Computed values

monoclinic Pb2YSbO6 (C2/m), neutral Y_Sb, 40-atom cell, from the pure elements
functional: HSE06
remark: doubtful: it includes the strain energy of another functional's geometry
E_f: -1.14 eV

trigonal ScRbGeBr6 (P312)
functional: PBEsol
C33: 11.79 GPa
C44: 5.51 GPa
Poisson's ratio ν_H in the Hill approximation: 0.335
longitudinal sound speed in the polycrystalline material: 2.372 km/s
polycrystalline shear wave velocity: 1.182 km/s
Debye characteristic temperature from elastic data: 120.0 K

MgNi2Ga (P4/mmm), (110) surface, 6.2 Å film
functional: HISS+SOC
calculated VBM–CBM gap: 0.00 eV

Pd2LaMgGe2, (10-10)-oriented slab, about 8 Å thick (on the ordered crystal's own axes)
functional: PBEsol+DMFT
largest local d moment surviving at long times in the paramagnet: 0.017 μB
largest equal-time local magnetic moment of any d shell: 0.707 μB
m*/m_band: 1.006

tetragonal NiPt2Fe (P4/mmm), Cd_Ni, 12.5% Cd
functional: r2SCAN
DOS near E_F (about ±0.4 eV): 0.638 states/eV per atom
spin polarization around the Fermi energy: -59.92 %
M_tot per cell: 40.21 μB
largest on-site spin moment: 3.509 μB

monoclinic ordered PtSe1.5Te0.5 (Pm), neutral V_Se (site 3 of 3), 24-atom cell
functional: r2SCAN+D3(BJ)
average displacement of first-nearest-neighbor atoms away from the defect site: 0.029 Å
greatest distance moved by any host atom: 0.096 Å

hexagonal Bi3Ga3Sc10 (P-62m)
functional: r2SCAN
a-axis lattice constant: 8.287 Å
cell parameter along the c axis: 6.086 Å

orthorhombic Y3CTe(110) slab (Cmcm), 14.6 Å film
functional: LDA
remark: doubtful: it includes the strain energy of another functional's geometry
surface energy per unit area: 1.35 J/m2

cubic Al2Y6O(111) slab (Fm-3m), 10.9 Å film
functional: PBEsol
DOS near E_F (about ±0.2 eV): 1.131 states/eV per atom

tetragonal AuNb3(110) slab (P4/mmm), 11.9 Å film
functional: r2SCAN
average nearest-neighbour interatomic distance: 2.759 Å
slab thickness between the outermost nuclei: 9.497 Å
minimum atomic pair distance r_min: 2.692 Å

monoclinic CsHF2 (caesium bifluoride) (C2/m)
functional: rev-vdW-DF2
calculated VBM–CBM gap: 5.85 eV

monoclinic Au2AgCuO4 (P2_1/m)
functional: rev-vdW-DF2
V/N: 14.3 A^3/atom

tetragonal Bi2NiTi4(101) slab (I4/mcm), 10.8 Å film
functional: BEEF-vdW
remark: doubtful: it includes the strain energy of another functional's geometry
surface energy per unit area: 1.44 J/m2

hexagonal perovskite Nb4Ba5O15, Sn_Nb (6-fold site), 1 in 4
functional: HSE06
calculated widest gap in the density of states around E_F: 4.420 eV
calculated HOMO-LUMO gap: 0.000 eV
M_tot per cell: 1 μB
largest on-site spin moment: 0.202 μB
observed: undoped Nb4Ba5O15 (P-3m1): band gap = 3.59 eV (powder, UV-vis diffuse reflectance)

tetragonal Ni4Co(001) slab (I4/m), 6.9 Å film
functional: LDA
remark: doubtful: it includes the strain energy of another functional's geometry
surface energy per unit area: 3.19 J/m2

tetragonal AgNiTi (I4mm)
functional: r2SCAN
DOS near E_F (about ±0.2 eV): 0.389 states/eV per atom
avg. Fermi velocity v_F: 4.118 10⁵ m/s